We ran AM05 on rock-salt SnSb (Fm-3m) and found that its atomic volume is 28.6 Å^3/atom. As measured, it has a volume of 28.79 Å³/atom (diffraction).
When Sc4InSnC2 (scandium indium tin carbide) (P-6m2) is calculated with r²SCAN-L, the N(E) within ~0.2 eV of EF is 0.334 states/eV per atom.
When VGeP (P4/nmm) is calculated with HSE06, the N(E) within ~0.2 eV of EF is 0.152 states/eV per atom, the GH is 127.8 GPa, the E_Hill is 306.1 GPa, the elastic stiffness c11 is 339.1 GPa, the elastic stiffness c12 is 91.92 GPa and the elastic stiffness c13 is 56.63 GPa.
When PbB2Se2S2 (C2) is calculated with PBEsol, the atomic volume is 20.1 Å^3/atom.
We ran PET-MAD-S 1.6 (machine-learned potential) on AgAlS2 (silver aluminum sulfide) (R-3m) and found that its atomic volume is 19.7 Å^3/atom. In the lab, AgAlS2 (P3m1) shows a volume of 18.14 Å³/atom (diffraction).
When CsK2TlF4 (Cm) is calculated with LDA, the reciprocal of the direction-averaged inverse hole effective mass is 0.707 m0 and the ΔE_mix vs. R3m Cs3TlF4 and R3m K3TlF4 is 43.99 meV per atom.
When Cs4SiGeS6 (Cm) is calculated with optB88-vdW (remark: doubtful), the conduction-band effective mass is 1.05 m0.
We ran rev-vdW-DF2 on Ag2ZnSiSe4 (Pmn21) (remark: doubtful: it includes the strain energy of another functional's geometry) and found that its formation energy from the elements is -0.32 eV/atom.
We ran HSE06+D3(BJ) on TiSn2Se6 (titanium tin selenide) (P-31m) and found that its GH is 23.82 GPa, its E_Hill is 59.77 GPa, its elastic stiffness c11 is 114.7 GPa, its elastic stiffness c12 is 36.49 GPa, its elastic stiffness c13 is 17.95 GPa and its elastic stiffness c33 is 42.10 GPa.
We ran PBEsol on RuCuBi2O6 (ruthenium copper bismuth oxide) (R3) (4 GPa) (remark: not the ground state) and found that its atomic volume is 11.9 Å^3/atom.
We ran HSE06 on InAlPAs (R3m) and found that its computed VBM–CBM gap is 2.04 eV.
When Ba4SeTe3 (Pmmm) is calculated with r²SCAN, the static relative permittivity is 12.6.
When matlockite-type BaFCl (P4/nmm) (+2.4% shear strain between [001] and [110]) is calculated with HSE06 (remark: without LO-TO splitting), the highest optical phonon frequency at Γ is 279 cm⁻¹.
We ran r²SCAN+SOC on Y2InGaSe (Cm) and found that its atomic volume is 24.2 Å^3/atom.
We ran LDA on Pb3GeS4 (R-3m) and found that its formation energy from the elements is -0.62 eV/atom.
When BaCaS2 (barium calcium sulfide) (R-3m) ((0001) in-plane biaxial strain of -0.8%) is calculated with HSE06, the relative change in the (0001) interplanar spacing is 0.604 %.
When SrAuZnSi2 (strontium gold zinc silicide) (I-4m2) is calculated with SevenNet-l3i5 (machine-learned potential), the formation energy from the elements is -0.44 eV/atom.
When GaOCl (Pmmn) is calculated with GW (G₀W₀@r²SCAN), the computed VBM–CBM gap is 6.15 eV.
We ran HSE06 on LaSc3S4 (lanthanum scandium sulfide) (Pm-3m) and found that its atomic volume is 19.9 Å^3/atom.
We ran HSE06 on TiNiCuSi2 (I-4m2) (on the lattice of ZrNiCuSi2) (remark: without LO-TO splitting) and found that its highest optical phonon frequency at Γ is 531 cm⁻¹.
We ran PBEsol on Fr2Na3I2Br3 (C2/m) and found that its lowest optical phonon frequency at Γ (imaginary shown as negative) is 28.40 cm⁻¹, its ε∞ (isotropic average) is 3.038 and its orientationally averaged refractive index in the long-wavelength limit is 1.743.
When Rb2CdF2I2 (I4/mmm) (-1.5% biaxial strain in the (001) plane) is calculated with SevenNet-0+D3(BJ) (machine-learned potential), the strain energy is 2.477 meV per atom and the ⟨σ∥⟩ (tension positive) is -0.957 GPa.
We ran SCAN0 on InGa2P2As (I-4m2) ((001) in-plane biaxial strain of +1.2%) and found that its computed minimum direct band gap is 2.192 eV.
We ran AM05 on AgIO3 (R3m) and found that its ε∞ (isotropic average) is 4.398, its orientationally averaged refractive index in the long-wavelength limit is 2.097 and its optical birefringence (extraordinary minus ordinary) is -0.186.